4H-silicon carbide, -3.6% biaxial strain in the (0001) plane | SCAN+rVV10 (remark: doubtful: the cell isn't fully relaxed) | atomic volume: 10 A^3/atom; vs expt.: unstrained SiC (R3m): volume 10.33 Å³/atom (diffraction)
MnGaSi (space group No. 139), +2% biaxial strain in the (001) plane | SG4 | atomic volume: 14 A^3/atom
H₃BOF₄ (space group No. 2), at 3 GPa | r²SCAN+D3(BJ) | atomic volume: 8 A^3/atom; vs expt.: H3BOF4 (P-1) at ambient pressure: volume 9.84 Å³/atom (diffraction)
Mg₂LiCuV₂O₈ (space group No. 38) | PBEsol | atomic volume: 11 A^3/atom
Pb₃Ge₂S₃Se₂ (space group No. 160) | r²SCAN | atomic volume: 25 A^3/atom
Ru6Ge2Si (space group P-6) | MACE-MPA-0 (machine-learned potential) | atomic volume: 14 A^3/atom
Nb₄B₂SnGe (space group No. 187) | r²SCAN-L | atomic volume: 16 A^3/atom
Ba₂NF (space group No. 166) | r²SCAN+D4 | atomic volume: 23 A^3/atom
Ti₃Fe₂Zn (space group No. 123), at 7.5 GPa | PBEsol | atomic volume: 13 A^3/atom
Ti₂NiPd₂ (space group No. 8) | r²SCAN (remark: doubtful: it relaxed to a cell whose proportions differ from the given one's by over 8%) | atomic volume: 14 A^3/atom
Cs₂TeBr₃Cl₃ (space group No. 8) | PBEsol+D3(BJ) | atomic volume: 30 A^3/atom
Sc₂S₂Te (space group No. 71), +3% biaxial strain in the (100) plane | PET-OMAD-S (machine-learned potential) | atomic volume: 25 A^3/atom
Rh₂PdAuNi₄Ge₄ (space group No. 107) | HSEsol | atomic volume: 13 A^3/atom
NiAlSb (space group F-43m) | SCAN | atomic volume: 17 A^3/atom
VAu₄ (space group No. 139), +3% biaxial strain in the (001) plane | LDA | atomic volume: 16 A^3/atom
Sr₂Au₄ZnGaIn₂ (space group No. 21) | PBEsol | atomic volume: 23 A^3/atom